Calculated properties

Experimentally, NbS2 (3-layer polytype, R3m) has a bulk modulus of 57 GPa (powder X-ray diffraction in a diamond anvil cell to 14 GPa). Calculations on NbS2 (R-3m) with r²SCAN+D3(BJ) yield a K0 of 48 GPa.
Calculations on YbGa₂Al₂ (I4/mmm) with DFT-r2SCAN yield a K0 of 69 GPa.
Calculations on SrSn₂Te₃ (P3̄m1) with PET-OMat-S (machine-learned potential) yield a K0 of 36 GPa.
With DFT-r2SCAN, we obtain for TaW₇ (Immm) a K0 of 305 GPa.
With DFT-r2SCAN, we obtain for CrCoGe (P6̄2m) (remark: doubtful: it relaxed to a cell whose proportions differ from the given one's by over 8%) a K0 of 154 GPa.
With DFT-r2SCAN, we obtain for BaZnPbGa₂ (Imm2) a K0 of 46 GPa.
Calculations on Cu2TeI6 (R-3) with PET-MAD-S 1.6+D3(BJ) (machine-learned potential) yield a K0 of 16 GPa.
With SevenNet-l3i5 (machine-learned potential), we obtain for GaIn₃N₃As (P3m1) a K0 of 87 GPa.
With PET-OMat-S (machine-learned potential), we obtain for EuAgGa3 (I4mm) (remark: not the ground state) a K0 of 53 GPa.
Calculations on Al₇N₅P₂ (I4̄m2) with PET-MAD-S 1.6 (machine-learned potential) yield a K0 of 156 GPa.
In the lab, CdS (hexagonal, P63mc) shows a bulk modulus of 59 GPa (293 K, polycrystal average from single-crystal data). Calculations on CdS (P4₂/mnm) with GAM yield a K0 of 45 GPa.
With DFT-HSE06, we obtain for o-MAX TiMo₂AlC₂ a K0 of 245 GPa.
With SevenNet-0 (machine-learned potential), we obtain for Er₂Pt₂In (P4/mbm) a K0 of 102 GPa.
Calculations on TaNbNi (P4/nmm) with DFT-PBEsol yield a K0 of 209 GPa.
Calculations on WRu₂Ga (P4/mmm) with DFT-PBEsol yield a K0 of 279 GPa.
With MACE-MPA-0 (machine-learned potential), we obtain for La₂Pt₈NiPd (P6₃/mmc) a K0 of 173 GPa.
With DFT-r2SCAN, we obtain for KScSSe (R3m) a K0 of 49 GPa.
With SevenNet-0 (machine-learned potential), we obtain for La5CSe4 (I4) a K0 of 65 GPa.
Calculations on Y₂AuMg (Fm3̄m) (constrained to the Y₂AuZn lattice) with DFT-r2SCAN yield a K0 of 89 GPa.
With EAM (force field), we obtain for MoPd7 (P-6m2) a K0 of 172 GPa.
Calculations on ordered Ge₀.₅Sn₀.₂₅Si₀.₂₅O₂ (Pmmm) with DFT-r2SCAN yield a K0 of 253 GPa.
Calculations on ReCo3 (P63/mmc) (on the lattice of ReIr3) with DFT-PBEsol yield a K0 of 36 GPa.
With MACE-MPA-0 (machine-learned potential), we obtain for VFeCoNi (Pmmm) a K0 of 213 GPa.
With DFT-r2SCAN, we obtain for LaRhTl₄Si₂ (P4/mmm) a K0 of 62 GPa.